formula & space group & experiment & method & result \\
\hline
VN3S2Cl2 & P-1, triclinic & - & r2SCAN+rVV10 & C11 51.0 GPa; C12 11.6 GPa; C13 6.2 GPa; C22 24.5 GPa; C23 9.0 GPa; C33 35.2 GPa \\
TaCo & Pnma & - & r²SCAN & Bader partial charge averaged over Ta sites 1.06 e; Bader partial charge averaged over Co sites -1.06 e \\
Ba4GdCo3O12 & Cm & - & r2SCAN+U shifted to the HSE06 gap & static refractive index n(0) 2.47; ε∞ 6.08; real part of the complex refractive index at 589 nm 3.03; optical birefringence (λ → ∞) 0.137; double refraction for 589 nm light 0.251; direct-transition absorption onset at α = 1 × 10⁴ cm⁻¹ 1.98 eV \\
HT-PtTiGe & Pnma, orthorhombic & - & r²SCAN & 4p orbital population per Ge atom (occupied states) 3.2; centroid of the occupied Ge 4p PDOS (EF = 0) -4.18 eV \\
C12H16AgBF4N4O2 & P-4, tetragonal & - & r2SCAN+rVV10 shifted to the HSE06 gap & static refractive index n(0) 1.56; ε∞ 2.45; real part of the complex refractive index at 589 nm 1.58; optical birefringence (λ → ∞) 0.077; double refraction for 589 nm light 0.082; νd 56 \\
CaIn2S4 & Cccm & CaIn2S4 (Fd-3m): volume 22.33 Å³/atom (diffraction) & r²SCAN & atomic volume 24.5 Å^3/atom \\
S8O & Pca21, orthorhombic & - & r2SCAN+rVV10 & ΔE(VB1–VB2) 0.00 eV \\
Y3Pd13B2 & P6/mmm & - & r²SCAN & ħω_p 3.82 eV; square root of the mean-square Fermi velocity 5.17 ×10⁵ m/s; interconnect figure of merit ρλ 18.1 ×10⁻¹⁶ Ω m²; lowest Drude plasma frequency 3.60 eV; ωp,max 4.24 eV; resistivity scaling figure of merit ρλ for the best axis 16.0 ×10⁻¹⁶ Ω m² \\
AuSrBaGe2Si & Fmmm, orthorhombic & - & r²SCAN & optical reflectivity R at 450 nm 43 %; optical reflectivity R at 550 nm 43 %; optical reflectivity R at 633 nm 42 %; optical reflectivity R at 650 nm 41 % \\
La4IrGa12 intermetallic & Im-3m, cubic & - & r²SCAN & electronic density of states at the Fermi level N(EF) 0.36 per eV per atom \\
silver cadmium aluminum telluride (AgCdAlTe3) & Cm, monoclinic & - & r2SCAN+rVV10 & C11 75.4 GPa; C12 30.7 GPa; C13 36.3 GPa; C22 69.1 GPa; C23 37.1 GPa; C33 67.2 GPa \\
CaIr2Al9 intermetallic & P6/mmm, hexagonal & - & r²SCAN & Bader partial charge averaged over Ca sites 1.43 e; Bader partial charge averaged over Ir sites -5.73 e; Bader partial charge averaged over Al sites 1.12 e \\
C7H16ClNO4 & P21 & - & r2SCAN+rVV10 shifted to the HSE06 gap & n (E ∥ b, λ = 589 nm) 1.60; index of refraction at 589 nm for light polarized 42° from the c-axis 1.61; refractive index at 589 nm for light polarized at 40° to a 1.62 \\
AcBaBS4 & P21/m, monoclinic & - & r²SCAN & effective electron mass in the b direction 0.72 m_e; electron effective mass in a direction tilted 5 degrees from the perpendicular to the ab plane 0.75 m_e; electron effective mass at 5° from the a axis 1.6 m_e \\
BaCu2Al3 intermetallic & Cmcm, orthorhombic & - & r²SCAN & ħω_p 2.98 eV; square root of the mean-square Fermi velocity 5.62 ×10⁵ m/s; interconnect figure of merit ρλ 32.4 ×10⁻¹⁶ Ω m²; lowest Drude plasma frequency 1.89 eV; ωp,max 3.56 eV; resistivity scaling figure of merit ρλ for the best axis 23.6 ×10⁻¹⁶ Ω m² \\
ordered Mg0.5Zn0.5 & Cmcm, orthorhombic & - & r²SCAN & C44 54.5 GPa; C55 32.2 GPa; C66 18.3 GPa \\
Sr3LaPt2 intermetallic & C2/m, monoclinic & - & r²SCAN & mean Sr Bader volume 29.7 Å3; mean La Bader volume 27.0 Å3; mean Pt Bader volume 50.5 Å3 \\
Hf11Ga10 intermetallic & I4/mmm, tetragonal & - & r²SCAN & shortest Ga–Ga bond length 2.58 Å; shortest Hf–Ga distance 2.60 Å \\
ordered K0.5Li0.5FeI4 & C2/m, monoclinic & - & r2SCAN+U+rVV10 & mean K Bader volume 24.3 Å3; mean Li Bader volume 4.2 Å3; mean Fe Bader volume 14.2 Å3; mean I Bader volume 51.1 Å3 \\
ScCoRhGa & F-43m & - & r²SCAN & ΔHf -0.67 eV per atom \\
Ba2Ag3In intermetallic & Cm, monoclinic & - & r²SCAN & L* value 81; CIELAB red-green coordinate a* -1; b* 7; colour coordinate C* (CIELAB) 7 \\
Ni8PdPt6 intermetallic & C2/m, monoclinic & - & r²SCAN & D(EF) with spin-orbit interaction 0.99 per eV per atom \\
Ce2PaO6 & Immm & - & r²SCAN & L* value 48; CIELAB red-green coordinate a* 0.00; b* -5; colour coordinate C* (CIELAB) 5 \\
CaLa6Zn5 intermetallic & Cmmm, orthorhombic & - & r²SCAN & ratio of absorption cross-section to particle volume for a small sphere suspended in water at wavelengths of 400 to 700 nm 20 μm²/μm³; ratio of absorption cross-section to particle volume for a small sphere suspended in water at wavelengths of 700 to 1350 nm 4.4 μm²/μm³ \\